Calculated properties

## tetragonal SrMnBi$_2$ (I-4m2), 6 GPa
r²SCANh results
atomic volume: 27 Å³ per atom
observed: SrMnBi2 (I4/mmm) at ambient pressure: volume = 30.32 Å³/atom (diffraction)

## orthorhombic C$_7$BrF$_4$N (Pna2$_1$)
DFT-LDA results
calculated bandgap energy: 3.3 eV